DFT results

Crystal & Space group & System & experimental value & Functional & Computed band gap [eV] \\
\hline
Sn3GeS4Se4 & P3m1 & - & - & HSE06@PBE & 1.1 \\
monoclinic ordered Al$_{0.625}$In$_{0.375}$P$_{0.375}$As$_{0.25}$Sb$_{0.375}$ & Pm & - & - & mBJ & 0.7 \\
tetragonal CdTeMoO$_{6}$ & P$\bar{4}$2$_{1}$m & - & band gap = 3.59 eV (tetragonal) & HSE06@PBE & 4.6 \\
HfSiO4 & Cmmm & - & HfSiO4 (amorphous): band gap = 6.0 eV & HSE03 & 3.1 \\
r-BN & R3m & 2D sheet, layer count 3 & BN (R3m): optical gap = 6.15 eV (film, 1 layer, 4 K, deep-UV reflectance contrast) & DFT (LDA) & 4.1 \\
tetragonal GaSn & I$\bar{4}$m2 & (100) facet, 13.9 Å thick film & - & DFT (LDA) & 0.0 \\
hexagonal ordered Ta$_{0.5}$Nb$_{0.5}$C & P$\bar{6}$m2 & (11$\bar{2}$0) facet, 6.0 Å thick film & - & DFT-r2SCAN & 0.0 \\
CuAu-ordered GaAs$_{0.5}$Sb$_{0.5}$ & - & - & GaAs0.5Sb0.5 (alloy, F-43m): band gap = 0.81 eV & revPBE+D3(BJ) & 0.0 \\
rhombohedral RuCu & R$\bar{3}$m & (10$\bar{1}$0) facet, 6.0 Å thick film & - & DFT-PBE & 0.0 \\
rhombohedral VGe$_{2}$Sb & R3m & (11$\bar{2}$0) facet, 5.5 Å thick film & - & DFT (LDA) & 0.0 \\
ZnSnSb2 & I-42d & (110) surface, 8.9 Å film & bulk ZnSnSb2 (I-42d): band gap = 0.4 eV & DFT-HSE06 & 0.6 \\
Al2CS & R3m & (11-20) surface, 10.4 Å film & - & r2SCAN+D3(BJ) & 1.2 \\
2H delafossite AuAlO$_{2}$ & - & - & - & HSE06@PBE & 1.5 \\
orthorhombic tridymite (SiO$_{2}$) & C222$_{1}$ & (110) facet, 13.1 Å thick film & bulk SiO2 (phase not stated): band gap = 9.0 eV (300 K) & DFT-PBEsol & 2.1 \\
orthorhombic ordered Zr$_{0.5}$Ti$_{0.5}$O$_{2}$ & Pmmm & - & Zr0.5Ti0.5O2 (alloy, Pbcn): band gap = 3.65 eV (diffuse reflectance at room temperature) & DFT-HSE06 & 3.3 \\
rhombohedral Zn$_{6}$S$_{4}$TeSe & R3 & - & - & HSE06@PBE & 2.5 \\
monoclinic YNbO$_{4}$ & P2/c & (001) facet, 8.0 Å thick film & bulk YNbO4 (monoclinic fergusonite, C2/c): band gap = 4.56 eV (powder, 300 K, diffuse reflectance) & HSE06@PBE & 5.5 \\
rhombohedral BiSbSe$_{3}$ & R3m & 2D sheet, layer count 3 & - & r2SCAN+D4 & 0.4 \\
Zn2SSe & P3m1 & (11-20) surface, 5.8 Å film & - & HSE06@PBE & 3.5 \\
rhombohedral InTe & R3m & - & InTe (tetragonal TlSe-type, I4/mcm): band gap = 0.4 eV (77 K, scanning tunnelling spectroscopy) & SCAN & 0.4 \\
L11 NiCu & - & (10$\bar{1}$0) facet, 5.0 Å thick film & - & vdW-DF-C09 & 0.0 \\
rhombohedral PdPtSTe & R3m & - & - & r2SCAN+D3(BJ) & 0.0 \\
cubic Sn$_{3}$PbF$_{8}$ & Pm$\bar{3}$m & - & - & DFT-PBE & 3.2 \\
monoclinic W$_{3}$S$_{5}$Se & Cm & 2D sheet, layer count 2 & - & DFT-HSE06 & 1.9 \\